[PBE] NaLaZr2O6 (space group P4/mmm), at 16 GPa (remark: doubtful): effective mass of electrons = 0.59 m0
[PET-OMat-S (machine-learned potential)] lithium titanium silicate (space group P4/nmm), +1.5% biaxial strain in the (001) plane, other dimensions held: E(ε) − E(0) = 4.193 meV/atom, average in-plane stress (tensile positive) = 4.210 GPa
[rev-vdW-DF2] InScN2 (space group P4/mmm), on the lattice of YScN2 (remark: doubtful): electronic density of states near the Fermi level (within about 0.2 eV) = 0.012 states/eV per atom
[PBE+U] Ba3Ta2VO9 (space group P-3m1): mean atomic volume = 14.1 Å3/atom
[LDA] Co3Pd (space group Pmm2): computed energy gap = 0.00 eV
[PBEsol] AlBN2 (space group R3m), +2% biaxial strain in the (0001) plane (remark: without LO-TO splitting): maximum zone-center phonon frequency (no LO-TO splitting) = 1018 1/cm
[PBEsol+U] zinc-blende copper iodide, at 8 GPa: mean atomic volume = 23.6 Å3/atom [measured: CuI (F-43m) at ambient pressure: volume 27.74 Å³/atom (diffraction)]
[PBEsol] SrPbHf2O6 (space group Pmm2): hole effective mass (harmonic mean over directions) = 0.731 m0
[AM05] MoFe2Al (space group Fm-3m) (remark: not the ground state): electronic density of states near the Fermi level (within about 0.2 eV) = 0.947 states/eV per atom, average electron speed at the Fermi level = 1.765 10⁵ m/s, spin polarization around the Fermi energy = 79.10 %, highest spin magnetic moment among all atomic sites = 0.443 μB
[HSE06] NaCrSe2 (space group C2/m), at 2 GPa (remark: not the ground state): computed energy gap = 1.35 eV
[PBE] TaSiC2 (space group P3m1), +1.5% shear strain between [11-20] and [1-100]: computed energy gap = 0.00 eV
[r2SCAN] Ni4GeSi3 (space group Amm2), +0.75% biaxial strain in the (001) plane: electronic density of states near the Fermi level (within about 0.2 eV) = 0.276 states/eV per atom, E(ε) − E(0) = 1.169 meV/atom, average in-plane stress (tensile positive) = 2.172 GPa
[GFN1-xTB (tight binding)] GeSi5 (space group P3m1): computed energy gap = 0.40 eV
[PBE+U] Li2BiNbO6 (space group R3): computed energy gap = 1.60 eV
[GFN1-xTB (tight binding)] InB3P4 (space group P-43m), +2.4% uniaxial strain along [111]: E(ε) − E(0) = 3.834 meV/atom, tension-positive uniaxial stress = 3.279 GPa
[PBE+U] LiCoHf2F11 (space group C2/m): unit-cell edge length a = 8.896 Å, lattice parameter b = 6.642 Å, unit-cell edge length c = 7.811 Å, angle between the a and c axes of the conventional cell = 116.9 deg
[PBE+D3(BJ)] Ga4TeSeS2 (space group P3m1): unit-cell edge length a = 3.776 Å, unit-cell edge length c = 15.85 Å, calculated density = 4.665 g/cc, mean nearest-neighbour distance = 2.451 Å
[r2SCAN] K2CdZnP2 (space group P-6m2) (remark: without LO-TO splitting): maximum zone-center phonon frequency (no LO-TO splitting) = 326 1/cm
[PBE] Cu2InAlO4 (space group C2/m), +1% uniaxial strain along [100], other dimensions held (remark: doubtful): hole effective mass (harmonic mean over directions) = 3.091 m0
[Vashishta (force field)] alpha-quartz silica, +1% biaxial strain in the (0001) plane: mean atomic volume = 12.8 Å3/atom [measured: unstrained SiO2 (P3221): volume 12.56 Å³/atom (diffraction)]
[PBE] TaNb2P3 (space group Fdd2): formation enthalpy = -1.02 eV per atom
[MACE-MPA-0 (machine-learned potential)] Fe2MnNi9 (space group Cmmm): formation enthalpy = -0.10 eV per atom
[r2SCAN+rVV10] PbCdSe2 (space group Cm): computed energy gap = 0.29 eV
[r2SCAN] BaSrMgReO6 (space group F-43m): total magnetic moment per atom = 0.10 Bohr magnetons per atom
[PBEsol] YAlN2 (space group P4/mmm): second-order elastic constant C13 = 101.1 GPa, second-order elastic constant C33 = 365.0 GPa, second-order elastic constant C44 = 147.6 GPa, Poisson's ratio (Voigt–Reuss–Hill average) = 0.199, longitudinal sound speed in the polycrystalline material = 8.623 km s⁻¹, speed of sound (shear waves, polycrystal) = 5.284 km s⁻¹
[HSE06@PBE] defect chalcopyrite zinc thiogallate (space group I-4), +1% uniaxial strain along [100], other dimensions held: computed energy gap = 3.41 eV
[PBEsol] MoHf2C3 (space group P63mc): mean atomic volume = 14.3 Å3/atom
[r2SCAN+D4] BiSbTe3 (space group R3m): formation enthalpy = -0.20 eV per atom
[PBE] NbTi3O8 (space group P2/m), +1% biaxial strain in the (010) plane (remark: doubtful): electronic density of states near the Fermi level (within about 0.4 eV) = 0.308 states/eV per atom
[PBE] MoPdGe (space group P-62m), -3% biaxial strain in the (10-10) plane: mean atomic volume = 15.1 Å3/atom
[MACE-MPA-0 (machine-learned potential)] Sr2NbAgO6 (space group Fm-3m): G_H = 22.48 GPa, Hill-averaged Young's modulus = 63.66 GPa, second-order elastic constant C11 = 135.0 GPa, second-order elastic constant C12 = 121.8 GPa, second-order elastic constant C44 = 47.68 GPa, Poisson's ratio (Voigt–Reuss–Hill average) = 0.416
[GFN1-xTB (tight binding)] SnSi4C2Ge3 (space group Cm), -1% biaxial strain in the (001) plane: electronic density of states near the Fermi level (within about 0.2 eV) = 0.059 states/eV per atom, E(ε) − E(0) = 2.051 meV/atom, average in-plane stress (tensile positive) = -1.747 GPa